β-Ag2HgI4: calculated and measured properties

Volume: experiment: 36.01 Å³/atom (diffraction) | calculated: HSEsol 36.81 Å³/atom; revPBE+D3(BJ) 36.09 Å³/atom; r²SCAN 38.17 Å³/atom; PET-OMat-S (machine-learned potential) 40.08 Å³/atom; PET-OMat-S+D3(BJ) (machine-learned potential) 36.04 Å³/atom; PBEsol 35.87 Å³/atom; r²SCAN+rVV10 36.33 Å³/atom; GFN1-xTB (tight binding) 37.2 Å³/atom; r²SCAN+D4 37.04 Å³/atom; the RPA on the volume (on PBEsol's orbitals) 36.31 Å³/atom; HSE06+D3 34.93 Å³/atom; PBE 40.05 Å³/atom
Lattice constant a: experiment: 6.317 Å (diffraction); 6.319 Å (298 K, powder neutron diffraction) | calculated: r²SCAN 6.427 Å; PBEsol 6.306 Å
Lattice constant c: experiment: 12.624 Å (β); 12.64 Å (powder X-ray diffraction); 12.606 Å (298 K, powder neutron diffraction) | calculated: PBEsol 12.63 Å; r²SCAN 12.91 Å
Density: experiment: 5.93 g/cm³ | calculated: HSEsol 5.95 g/cm³; r²SCAN 5.74 g/cm³; PBE 5.47 g/cm³; r²SCAN+rVV10 6.03 g/cm³; r²SCAN+D4 5.92 g/cm³; HSE06+D3 6.27 g/cm³; PBEsol 6.111 g/cm³
Debye temperature: experiment: 82 K (from elastic constants, longitudinal and transverse sound velocities) | calculated: r²SCAN+rVV10 96 K